Calculated properties

formula; symmetry; system; experimental value; functional; IP [eV]
beta-Ge3N4(0001) surface; -; 4.6 Å slab; -; PBE0@PBE; 7.28
3R-WS2; -; 2D sheet, layer number N = 1; WS2 (R3m): ionisation energy 5.74 eV (film, 1 layer); rev-vdW-DF2; 5.88
MoO3-II; -; 2D sheet, 2 ML; MoO3 (Pnma): ionisation energy 9.5 eV; DFT (PBEsol); 8.27
SrCaH4(010) surface; Pmc2_1; 6.9 Å slab; -; DFT (PBEsol); 4.00
Pb2CdAs2; Cmc21; (100) surface, 9.0 Å film; -; DFT (PBE); 4.30
MoTe2; -; 2D sheet; -; hybrid DFT (HSE06); 5.24
Ca2SbCl(11-20) surface; P3m1; 4.6 Å slab; -; DFT-LDA; 4.41
LiBiO3; R-3c; (11-20) surface, 8.1 Å film; -; DFT (PBEsol); 7.20